Crystal; Symmetry; System; experiment; Method; Theoretical band gap [eV]
cadmium oxide; -; atomically thin sheet, on the lattice of SnO; -; HSE06; 1.63
hexagonal molybdenum carbide (Mo3C2); No. 194; on the lattice of Ti3C2; unstrained Mo3C2 (complex hexagonal, P63/mmc): band gap 0 eV (a metal, no gap); LAK; 0.00
tetragonal intermetallic PdCd2; No. 140; -; -; r2SCAN; 0.00
tetragonal gold gallium selenide (AuGaSe2); No. 129; -; -; r²SCAN+rVV10; 0.00
copper(I) chloride; -; atomically thin sheet; -; LDA; 1.95
InGaAlP3; P3m1; -; -; PBEsol; 1.08
AlSb; F-43m; -; band gap 1.6 eV (zincblende, 0 K); GW (G₀W₀@PBE); 1.74
trigonal ordered Ge0.25Si0.75; No. 156; -; -; PBEsol; 0.28
cubic rubidium fluoride; No. 216; -; RbF (Fm-3m): band gap 10.3 eV; HSE06@PBE; 6.71
orthorhombic barium silver tin selenide (BaAg2SnSe4); No. 23; -; band gap 1.42 eV (orthorhombic); PBE; 0.20
orthorhombic InB3N3P; No. 25; -; -; HSE06@PBE; 1.49
tetragonal intermetallic TaNiAl2; No. 139; -; -; optB88-vdW; 0.00
orthorhombic ordered In0.75Al0.25As; No. 47; -; -; PBE; 0.00
Ag2GeO3; Pmmn; -; Ag2GeO3 (phase not stated): band gap 1.8 eV; PBEsol; 0.00
monoclinic indium gallium yttrium nitride (InGa4YN6); No. 8; -; -; LDA; 1.34
monoclinic ordered InP0.25As0.25Sb0.5; No. 5; -; -; LDA; 0.00
Mg2Zn3O5; R3m; -; Zn0.6Mg0.4O (alloy, wurtzite, P63mc): optical gap 4.35 eV (film, 298 K, direct-gap plot, excitonic edge, barrier layer, optical transmittance); vdW-DF2; 1.49
tetragonal cesium titanium tin chloride (Cs4TiSnCl12); No. 123; at 1 GPa; -; HSEsol; 3.64
orthorhombic aluminum tantalate; No. 36; -; -; PBE; 3.37
trigonal magnesium cadmium zinc selenide (MgCdZnSe3); No. 156; on the lattice of MgCdZnS3; -; PBE+D3(BJ); 1.41
cubic niobium arsenide (Nb3As); No. 223; -; Nb3As (Ti3P type, P42/n): band gap 0 eV (a metal, no gap); PBE; 0.00
cubic BaZrO3; Pm-3m; -; band gap 5.0 eV (perovskite, powder, optical spectroscopy); HSE06@PBE; 4.97
cubic indium fluoride; No. 221; -; InF3 (R-3c): band gap 8.2 eV; HSE06@PBE; 5.76
wurtzite magnesium telluride; -; +2% biaxial strain in the (11-20) plane; unstrained MgTe (β, wurtzite, P63mc): band gap 3.49 eV (direct); HSE03; 2.85
lead(II) oxide; -; atomically thin sheet; -; r2SCAN; 3.11
orthorhombic indium gallium antimonide (In2GaSb3); No. 20; -; -; LDA; 0.00
trigonal NaBiTeSe; No. 156; P3m1 order with 33% unlike pairs; -; PBE+D3; 0.77
orthorhombic intermetallic PtPdZn2; No. 47; -; -; r2SCAN; 0.00
trigonal ordered Si0.125Ge0.875; No. 156; -3% uniaxial strain along [0001]; -; LDA; 0.00
hcp titanium; -; at 12 GPa; Ti (P63/mmc) at ambient pressure: band gap 0 eV (a metal, no gap); r2SCAN; 0.00
trigonal ordered In0.5Al0.5Sb; No. 156; +2% uniaxial strain along [11-20]; -; GW (G₀W₀@PBE); 0.78
cubic ordered In0.75Ga0.25P; No. 215; -; In0.75Ga0.25P (P63mc): band gap 1.6 eV (nanostructure, 10 K, photoluminescence assigned to band-to-band emission); HSE06; 1.47